{"compound": "titanium oxide TiO2", "space_group": "P3221, No. 154", "system": "(0001)-plane biaxial strain: +1.6%", "method": "PBE0", "computed VBM–CBM gap [eV]": 5.6, "measured": "unstrained TiO2 (I41/amd): band gap 3.4 eV"}
{"compound": "HfSSe", "space_group": "P3m1, No. 156", "system": "(0001)-plane biaxial strain: +1%", "method": "PBE", "computed VBM–CBM gap [eV]": 0.7}